Calculations on distrontium cuprate in Immm, #71 ((100) in-plane biaxial strain of +3%, no out-of-plane cell relaxation) with DFT-PBEsol yield a density of states within about 0.2 eV of the Fermi energy of 0.125 states/eV per atom, an energy relative to the unstrained structure of 21.20 meV per atom and an average in-plane stress (σxx + σyy)/2 (tensile > 0) of 7.717 GPa.
With DFT-r2SCAN, we obtain for MgCu2WN4 in I-42m, #121 (uniaxially strained by +1.5% along [100]) a density of states within about 0.2 eV of the Fermi energy of 0.661 states/eV per atom, an energy relative to the unstrained structure of 0.748 meV per atom and a σ_uniaxial (tensile > 0) of 1.313 GPa.
Calculations on Li3AcBi2 in P-3m1 with DFT-PBEsol yield a ΔHf of -0.8 eV per atom.
With DFT (LDA), we obtain for PdCu in R-3m, #166 (under an applied pressure of 3 GPa) a calculated bandgap energy of 0.0 eV. As measured, PdCu (Pm-3m) at ambient pressure has a band gap of 0 eV (metallic, no gap).
With MACE-MPA-0 (machine-learned potential), we obtain for BaNd2O4 in Cmcm, #63 a lowest Γ-point phonon frequency excluding acoustic modes (imaginary reported as negative) of 31.60 cm-1.
Calculations on Ag2TlFeS4 in I-4 with OFR2 yield a total magnetic moment per atom of 0.6 Bohr magnetons per atom.
Calculations on Ti3WCoAl5 in P4mm, #99 with PET-OMat-S (machine-learned potential) yield a cell volume per atom of 15 Å^3/atom.
Calculations on Zr4NbN5 in R-3m, #166 with rMS-RPBEl yield a cell volume per atom of 12 Å^3/atom.
With DFT-PBEsol, we obtain for B20 manganese monosilicide in P2_13, #198 (ε = +1.5% along [001], all other strain components zero) a mean nearest-neighbour distance of 2.276 Å, a shortest Mn–X distance (X in the first shell) of 2.276 Å and a distance from Mn to its farthest first-shell neighbor of 2.781 Å.
Calculations on UNi2B2C in I4/mmm, #139 (uniaxially strained by +0.75% along [110]) with DFT-PBEsol yield a cell length a of 3.457 Å, a lattice constant c of 10.43 Å, a density ρ of 10.36 g cm⁻³, a mean nearest-neighbour distance of 1.843 Å, a shortest Ni–X distance (X in the first shell) of 2.049 Å and a distance from Ni to its farthest first-shell neighbor of 2.049 Å.
With DFT-PBEsol, we obtain for SrMg2Ag2 in I4/mmm (remark: without LO-TO splitting) a highest phonon wavenumber at q = 0 (without LO–TO splitting) of 253 cm-1.
With r²SCAN+SOC, we obtain for CaLaSn4 in F-43m, #216 a ΔHf of -0.4 eV per atom.
With CHGNet 0.3.0 (machine-learned potential), we obtain for AgZnVO4 in I-4, #82 a compression modulus of 46 GPa.
Calculations on C6H8N2O2Se in P21/c (on the lattice of C6H8N2O2S) with HSE06+D3(BJ) yield a calculated smallest valence-to-conduction band gap at the same k-point of 3.781 eV.
With SevenNet-0 (machine-learned potential), we obtain for Sr2Mn4Si3Ge in Amm2, #38 (under an applied pressure of 8 GPa) a cell volume per atom of 16 Å^3/atom.
Calculations on Co2Cu4Al in R3m, #160 with EAM (force field) yield a lowest Γ-point phonon frequency excluding acoustic modes (imaginary reported as negative) of 38.15 cm-1.